Calculated properties

compound & symmetry & system & observed & functional & remark & result \\
\hline
tetragonal WSe$_3$ & No. 113 & -0.8% biaxial strain parallel to (001) & - & MACE-MPA-0+D3(BJ) (machine-learned potential) & doubtful: it relaxed to a cell whose proportions differ from the given one's by over 8% & energy relative to the unstrained cell 0.401 meV/atom; mean in-plane stress, positive in tension -0.282 GPa \\
monoclinic TaNbN$_2$ & No. 6 & - & - & PET-OMAD-S (machine-learned potential) & - & bulk modulus 306 GPa \\
trigonal Sn$_2$Si$_4$C$_5$Ge & No. 156 & +3% equibiaxial strain in (0001), other strain components zero & - & PBE & - & calculated band gap 0.00 eV \\
NiIn2S4 & Fd-3m & -2.25% uniaxial strain along [111] & - & PBEsol & - & density of states within about 0.4 eV of the Fermi level 0.665 states/eV per atom; spin polarisation near the Fermi level -23.49 %; largest spin moment on one atom 0.673 μB; energy relative to the unstrained cell 2.766 meV/atom; uniaxial stress, positive in tension -1.961 GPa \\
monoclinic SiSn & No. 8 & +1.5% equibiaxial strain in (001), other strain components zero & - & LDA & - & density of states within about 0.2 eV of the Fermi level 0.058 states/eV per atom \\
Cr3FeAs4 & P2/m & - & - & r2SCAN & - & density of states within about 0.2 eV of the Fermi level 0.439 states/eV per atom; spin polarisation near the Fermi level 27.75 %; largest spin moment on one atom 2.694 μB \\
monoclinic AgAl & No. 6 & +3% equibiaxial strain in (001), other strain components zero & - & PBEsol & - & density of states within about 0.2 eV of the Fermi level 0.300 states/eV per atom; energy relative to the unstrained cell 19.68 meV/atom; mean in-plane stress, positive in tension 6.034 GPa \\
trigonal Zn$_2$SeS & No. 156 & -1% [11-20] uniaxial strain & - & r²SCAN+D3(BJ)-ATM & - & volume 20.8 Å³/atom \\
trigonal SiGe & No. 156 & -0.8% biaxial strain parallel to (0001) & Si0.5Ge0.5 (diamond-type random alloy, Fd-3m): highest zone-centre phonon = 490 cm⁻¹ (film, 300 K, Raman scattering) & PET-OMAD-S (machine-learned potential) & without LO-TO splitting & top optical phonon 484 cm-1 \\
cubic double perovskite MgSr$_2$TeO$_6$ & No. 225 & - & - & r2SCAN & - & volume 12.4 Å³/atom \\
Al2S3 & Cc & on the lattice of Ga2S3 & unstrained Al2S3 (P61): band gap = 4.1 eV & HSE06 & - & calculated band gap 3.96 eV \\
tetragonal FeNiN & No. 123 & +0.5% biaxial strain parallel to (001) & - & PBE & - & strain normal to the (001) plane -0.238 % \\
delta-MoN & P63mc & -1.5% biaxial strain in the (0001) plane & unstrained MoN (P63mc): volume = 10.01 Å³/atom (diffraction) & r2SCAN & - & volume 9.9 Å³/atom \\
monoclinic MgZn$_2$O$_3$ & No. 8 & +2% equibiaxial strain in (010), other strain components zero & MgZn2O3 (alloy, P63mc): band gap = 3.99 eV (film, optical transmission) & HSE06@PBE & - & calculated band gap 2.98 eV \\
tetragonal TiRuIrAl & No. 99 & +3.6% equibiaxial strain in (110), other strain components zero & - & PBEsol & without LO-TO splitting & top optical phonon 361 cm-1 \\
monoclinic Ga$_7$AlN$_8$ & No. 8 & -1% [010] uniaxial strain & - & GFN1-xTB (tight binding) & - & energy relative to the unstrained cell 0.584 meV/atom; uniaxial stress, positive in tension -1.458 GPa \\
Sb2S3 & - & sheet & - & LDA & - & electron affinity 4.48 eV \\
Fe3C2 & Pnma & - & - & r2SCAN & doubtful: it includes the strain energy of another functional's geometry & energy of formation 0.28 eV/atom \\
orthorhombic CoNiSn$_2$ & No. 51 & - & - & PBEsol & - & net moment 0.11 μB/atom \\
monoclinic LiCrO$_2$ & No. 12 & - & LiCrO2 (R-3m): ordered moment = 2.68 μB (for Cr, give or take 0.13) & rev-vdW-DF2 & - & largest spin moment on one atom 2.631 μB \\
In$_2$Ga$_4$Se$_3$S$_3$ & - & 2D slab, uniaxial Δa/a$_0$ = +6%, with a the shortest lattice vector & - & PBEsol & doubtful & hole mass (harmonic mean over directions) 3.111 m_e \\
B2 MgRh & - & - & - & PBEsol & - & energy of formation -0.39 eV/atom \\
rhombohedral Ta$_2$Nb$_2$MoC$_5$ & No. 166 & +3% equibiaxial strain in (0001), other strain components zero & - & PBE & - & density of states within about 0.2 eV of the Fermi level 0.456 states/eV per atom; energy relative to the unstrained cell 42.68 meV/atom; mean in-plane stress, positive in tension 19.32 GPa \\
CdSe & Fm-3m & - & CdSe (P63mc): density = 5.74 g/cm³ (300 K) & PBE & - & density 6.764 g/cm³; mean distance to the nearest neighbour 2.864 Å; lattice constant a 5.728 Å; shortest distance from Cd to another atom 2.864 Å \\